Br$_2$I$_2$MnPb (C2/m, No. 12) / r2SCAN+D3(BJ) (remark: doubtful) / orientationally averaged effective hole mass (harmonic average): 0.633 m0
hcp palladium (P6$_3$/mmc, No. 194) / DFT (PBEsol) / volume: 14.6 Å^3/atom [lab value: Pd (Fm-3m): volume 14.71 Å³/atom (diffraction)]
lonsdaleite-type tin / r2SCAN meta-GGA / calculated bandgap: 0.00 eV [lab value: Sn (α, Fd-3m): band gap 0.0 eV (300 K)]
GaNi$_2$Sc$_2$ (Immm, No. 71), at the lattice parameters of Sc$_2$Ni$_2$Si / PET-OMat-S (machine-learned potential) / lowest zone-center optical phonon frequency (negative if imaginary): 100.9 cm^-1
KLiO (P4/nmm) / PET-OMat-S (machine-learned potential) / compression modulus: 35 GPa
GeO$_4$Ti (C2/m, No. 12) / HSE06 hybrid DFT / calculated smallest direct gap: 4.901 eV
Sn2HfGeN4 (Cm), +3% uniaxial strain along [010] / DFT (PBEsol) / ε(0): 22.7
Ag$_2$GaInSe$_2$Te$_2$ (C2, No. 5), under biaxial strain of +3% in the (001) plane / DD-PBE0 / calculated bandgap: 0.72 eV
Cd2CuInSe4 (Cm) / r2SCAN+rVV10 / formation energy: -0.60 eV per atom
CuIr$_2$Ti (I4/mmm, No. 139) / r2SCAN meta-GGA / formation energy: -0.51 eV per atom
D019 InNi$_3$, under biaxial strain of +1.5% in the (11-20) plane / HISS (remark: doubtful: the cell isn't fully relaxed) / net magnetization: 0.47 μ_B/atom
Al$_2$GaP$_2$Sb (I-4m2, No. 119) / PET-OMat-S (machine-learned potential) / c$_{44}$: 45.64 GPa / Poisson's ratio (Voigt–Reuss–Hill average): 0.263 / Vickers hardness (empirical model): 5.597 GPa / longitudinal sound velocity v$_l$ (polycrystalline): 5.666 km/s / shear sound speed (polycrystalline): 3.216 km/s / Debye temperature Θ$_D$ from the average sound velocity: 370.4 K
CsIrO2 (P-3m1) / r2SCAN+D3(BJ)-ATM / electron band mass: 0.50 m0
C$_3$Ti$_4$ (R3m, No. 160) / HSE06 hybrid DFT / density of states within about 0.2 eV of the Fermi energy: 0.528 states/eV per atom
Hf$_2$N$_3$Sc (P-3m1, No. 164) / HISS+SOC / calculated bandgap: 0.00 eV
Al$_3$CoTa$_2$ (R-3m, No. 166) / r2SCAN meta-GGA / volume: 14.5 Å^3/atom
AsBi$_3$Pb$_2$Zn$_2$ (C2, No. 5) / SG4 / density of states within about 0.2 eV of the Fermi energy: 0.196 states/eV per atom
MgZn3Hg2S5Se (Cm) / HSE06 hybrid DFT / calculated smallest direct gap: 1.634 eV
Co$_2$NiRuSi$_8$ (P4/mmm, No. 123), (001)-plane biaxial strain: +3%, cell clamped out of plane / r2SCAN meta-GGA / density of states within about 0.4 eV of the Fermi energy: 0.369 states/eV per atom / strain energy: 27.79 meV per atom / mean in-plane stress (negative in compression): 10.36 GPa
4H-silicon carbide, (10-10)-plane biaxial strain: +1%, cell clamped out of plane / GFN1-xTB (tight binding) / calculated smallest direct gap: 3.090 eV [lab value: unstrained SiC (cubic, F-43m): smallest direct gap 6.0 eV (300 K)]
Ti3AlC (Pm-3m), +0.75% uniaxial strain along [110] / HSE06 hybrid DFT / volume: 14.3 Å^3/atom
ZnZr$_2$ (I4/mmm, No. 139) / mTASK / density of states within about 0.2 eV of the Fermi energy: 0.801 states/eV per atom / average v$_F$: 3.816 10⁵ m/s
GaMg$_4$Zn (P4/mmm, No. 123) / SevenNet-0 (machine-learned potential) / volume: 20.1 Å^3/atom
MgCd3SSe3 (R3m), +1% biaxial strain in the (0001) plane / r2SCAN meta-GGA / lowest zone-center optical phonon frequency (negative if imaginary): 29.88 cm^-1